Calculated properties

With optB88-vdW, we obtain for rhombohedral Al4 Cu2 Fe1 in R3̄m (remark: doubtful: it includes the strain energy of another functional's geometry) an energy of formation of -0.26 eV/atom.
Calculations on monoclinic ordered Cd₀.₇₅Zn₀.₂₅Se in C2/m with PET-OMAD-S (machine-learned potential) yield an energy of formation of -0.45 eV/atom.
Calculations on orthorhombic Cu1 Hf6 Mo1 in Pmmm with HSE06 yield an energy of formation of 0.03 eV/atom.
Calculations on NdSF in P4/nmm with SevenNet-0 (machine-learned potential) yield an energy of formation of -3.00 eV/atom.
With mBEEF, we obtain for tetragonal Ba1 H1 Se2 Y1 in P4/mmm an energy of formation of -1.77 eV/atom.
Calculations on monoclinic S1 Sc4 Se1 Te4 in Cm with rVV10 yield an energy of formation of -1.35 eV/atom.
Calculations on LaPtAlGe in Cmcm with r²SCAN+rVV10 (remark: doubtful: it includes the strain energy of another functional's geometry) yield an energy of formation of -1.14 eV/atom.
Calculations on trigonal Al1 Co5 Ni4 in P3m1 with PBEsol yield an energy of formation of -0.03 eV/atom.
With SCAN+rVV10, we obtain for monoclinic O3 Si1 Sn1 in P2/c an energy of formation of -2.41 eV/atom.
In experiments on C5H12O4 (I-4), the formation enthalpy is -920.5 kJ/mol (combustion calorimetry). Calculations on tetragonal pentaerythritol (C₅H₁₂O₄) with SCAN (remark: doubtful: it includes the strain energy of another functional's geometry) yield an energy of formation of -0.55 eV/atom.
With r2SCAN, we obtain for TiAlSe3 in Pnma an energy of formation of -0.98 eV/atom.
Calculations on rhombohedral Bi1 In1 S2 in R3̄m with r²SCAN+D3(BJ) (remark: doubtful: it includes the strain energy of another functional's geometry) yield an energy of formation of -0.59 eV/atom.
With r²SCAN+rVV10+SOC, we obtain for monoclinic ordered SbSe₁.₅S₀.₅ in Cm (remark: doubtful: it includes the strain energy of another functional's geometry) an energy of formation of -0.26 eV/atom.
Calculations on orthorhombic Nb3 Ni1 V5 in Imm2 with PET-OMat-S (machine-learned potential) yield an energy of formation of 0.00 eV/atom.
With PET-OMat-S (machine-learned potential), we obtain for ErAgS2 in I41md an energy of formation of -1.32 eV/atom.
With MS0, we obtain for orthorhombic P1 Ti2 in Pnma an energy of formation of -1.09 eV/atom.
Calculations on monoclinic Ag3 F7 Ti1 in Cm with PBEsol yield an energy of formation of -2.02 eV/atom.
With MS-B86bl, we obtain for orthorhombic Fe3 Rh1 in Pmmn (remark: doubtful: it includes the strain energy of another functional's geometry) an energy of formation of 0.26 eV/atom.
With r2SCAN, we obtain for rhombohedral Mg1 Pb2 S4 Sn1 in R3̄m an energy of formation of -0.82 eV/atom.
Calculations on Li2HgSiSeTe3 in P1 with HSE06 (remark: doubtful: it includes the strain energy of another functional's geometry) yield an energy of formation of -0.55 eV/atom.
With HSE06, we obtain for tetragonal Mo1 Ti2 Zr1 in P4/mmm (remark: doubtful: it includes the strain energy of another functional's geometry) an energy of formation of 0.02 eV/atom.
Calculations on monoclinic Se4 Ti1 W1 in P2/m with revTPSS (remark: doubtful: it includes the strain energy of another functional's geometry) yield an energy of formation of -0.73 eV/atom.
Calculations on Mg4Au3Pb in R-3m with HSE06 (remark: doubtful: it includes the strain energy of another functional's geometry) yield an energy of formation of -0.42 eV/atom.
Calculations on rhombohedral Cu1 Lu1 O2 in R3̄m with vdW-DF-C09 yield an energy of formation of -2.49 eV/atom.